With r2SCAN meta-GGA, we obtain for CsTlIn2ICl3 (Cm) a density of 4.496 g/cm³, a mean distance to the nearest neighbour of 2.979 Å, a lattice constant a of 13.42 Å, a lattice constant b of 10.39 Å, a lattice constant c of 9.285 Å and a β of the conventional cell of 114.1 °. Calculations on ZrHf2SiO8 (Pm) (lattice parameters set to Hf2ZrTiO8 values) with DFT (PBEsol) yield a mean electron mass of 1.25 m_e. With TPSSh, we obtain for CrTeBr (C2/m) a net moment of 1.00 μB/atom. Calculations on AlAgSe2O8 (C2/m) with DFT (PBEsol) yield a mean electron mass of 0.46 m_e. With DFT-LDA, we obtain for Ce3Te4 (I-43d) a net moment of 0.52 μB/atom. Calculations on C2N4O4S3 (C2/c) with r2SCAN+D3(BJ) yield a mean electron mass of 3.05 m_e. With r2SCAN meta-GGA, we obtain for TaSi3C4 (Amm2) a bulk modulus of 211 GPa. With DFT (PBEsol), we obtain for NiIrPtSi3 (Pm) a computed band gap of 0.00 eV. Calculations on AgAu3In4O8 (R-3m) with GW (G₀W₀@r2SCAN) yield a computed smallest direct gap of 1.437 eV. With mBEEF, we obtain for high-pressure clinoenstatite (MgSiO3) (C2/c) (+2% biaxial strain in the (100) plane, other dimensions held) an onset of strong absorption (10 per μm) of 7.407 eV, a reflectance at 589 nm of 5.773 %, a refractive index at 589 nm of 1.633, an extinction coefficient at 589 nm of 0.000, a refractive index at 193 nm of 1.850 and an extinction coefficient at 193 nm of 0.045. Experimentally, unstrained MgSiO3 (clinoenstatite) has a refractive index of 1.654 (at 589 nm, single value for biaxial crystal). With HSE06 hybrid DFT, we obtain for Li5HCl4 (I4/mmm) (uniaxial ε_[110] = +2%, ε_⊥ = 0) a mean distance to the nearest neighbour of 2.305 Å, a shortest distance from H to its first shell of neighbours of 2.052 Å and a longest distance from H to its first shell of neighbours of 2.052 Å. Calculations on CaRhO (P42/mmc) (on the lattice of CaRhN) with DFT (PBEsol) yield a refractive index at 193 nm of 1.751 and an extinction coefficient at 193 nm of 1.084. With HSE06 hybrid DFT, we obtain for AgGaS2 (P3m1) (+3% uniaxial strain along [11-20]) a volume of 19.2 Å³/atom. As measured, unstrained AgGaS2 (I-42d) has a volume of 21.30 Å³/atom (diffraction). With r2SCAN meta-GGA, we obtain for Au5CaSi2 (Immm) a volume of 19.0 Å³/atom. With DFT (PBEsol), we obtain for FeRh2In3 (P4/mmm) (remark: not the ground state) a bulk modulus of 139 GPa. With r2SCAN meta-GGA, we obtain for RhCoRu6Sc8 (Cmmm) a density of states within about 0.4 eV of the Fermi level of 0.682 states/eV per atom.